| Formula | Space group | System | experiment | Method | Remark | Volume [Å³/atom] |
|---|---|---|---|---|---|---|
| Na3PS2Se2 | Fmm2 | - | - | GGA-PBE | - | 24 |
| orthorhombic Ti3Ba4O10 | No. 64 | uniaxial strain ∥ [010]: -1.2% | - | GGA-PBEsol | - | 13 |
| orthorhombic Al4PAs2Sb | No. 25 | uniaxial strain ∥ [100]: +2.4% | - | GFN1-xTB (tight binding) | - | 22 |
| Hf2NbN3 | I4/mmm | - | - | r2SCAN meta-GGA | - | 11 |
| cubic SrB6 | No. 221 | - | - | vdW-DF-C09 | - | 11 |
| orthorhombic NiPdGeSi | No. 31 | - | - | GGA-PBE | - | 14 |
| WZ GaAs | - | - | GaAs (F-43m): volume = 22.59 Å³/atom (diffraction) | DFT-LDA | - | 22 |
| trigonal Ta4CN | No. 157 | biaxially strained by -0.5% in the (0001) plane | - | SevenNet-0 (machine-learned potential) | - | 14 |
| ZrSiC2 | Cm | at 3 GPa | - | GGA-PBE | - | 12 |
| wurtzite CdSe | - | - | volume = 28.05 Å³/atom (diffraction) | bond-order (force field) | - | 28 |
| orthorhombic ordered Sn0.25Si0.25Ge0.5 | No. 25 | biaxially strained by -2% in the (010) plane | - | GGA-PBEsol | - | 24 |
| orthorhombic FeGeSi3 | No. 62 | - | - | GGA-PBE | - | 15 |
| hexagonal ordered W0.8Mo0.2N | No. 187 | biaxially strained by +1% in the (0001) plane | - | GGA-PBEsol | - | 10 |
| monoclinic AgW3 | No. 10 | P = 7.5 GPa | - | EAM (force field) | - | 16 |
| orthorhombic Sc2Se3 | No. 62 | biaxially strained by +2% in the (100) plane | - | r2SCAN meta-GGA | - | 22 |
| monoclinic Sn4AuPd6Ag | No. 12 | biaxially strained by -2% in the (001) plane | - | PET-OMAD-S (machine-learned potential) | - | 17 |
| GeSb2S2Te2 | Cm | at 1 GPa | - | r2SCAN meta-GGA | - | 29 |
| orthorhombic Ga2InSc2Y2N7 | No. 44 | - | - | MACE-MPA-0 (machine-learned potential) | - | 12 |
| orthorhombic ordered Hf0.5Ti0.5N | No. 59 | - | - | GGA-PBE | - | 11 |
| Ni2ZnO4 spinel | - | - | - | GGA-PBEsol | - | 10 |
| monoclinic Nb3TaSi3Ge | No. 6 | uniaxial strain ∥ [001]: +2.4% | - | GGA-PBEsol | - | 16 |
| alpha-GeSe | - | - | volume = 22.91 Å³/atom (diffraction) | rev-vdW-DF2 | - | 24 |
| orthorhombic MnB4 | No. 71 | nonmagnetic calculation | MnB4 (C2/m): volume = 7.33 Å³/atom (diffraction) | r2SCAN meta-GGA | - | 7 |
| hexagonal PbZnSi | No. 194 | - | - | GGA-PBEsol | - | 21 |
| cubic BaLiF3 | No. 221 | - | - | DFT-LDA | - | 12 |
| monoclinic Ti2FeS2Se2 | No. 12 | P = 20 GPa | - | GFN1-xTB (tight binding) | doubtful: it relaxed to a cell whose proportions differ from the given one's by over 8% | 13 |
| orthorhombic InScTe2H2 | No. 25 | - | - | GGA-PBEsol | - | 19 |
| orthorhombic PtCoFe2 | No. 38 | uniaxial strain ∥ [001]: +1.5% | - | EAM (force field) | - | 12 |
| hexagonal ordered Mg0.5Zn0.5Se | No. 186 | ordered, space group P3m1, 50% unlike pairs | - | GGA-PBE | - | 25 |
| Fe2AlB2 | Cmmm | -0.5% biaxial strain in the (100) plane | unstrained Fe2AlB2 (Cmmm): volume = 9.28 Å³/atom (diffraction) | SevenNet-l3i5 (machine-learned potential) | - | 9 |
| orthorhombic NiIrGe2 | No. 31 | biaxially strained by +1% in the (001) plane | - | PET-OMAD-S (machine-learned potential) | - | 14 |
| Au2PdIn3Sn6 | Cm | - | - | PET-OMAD-S (machine-learned potential) | - | 25 |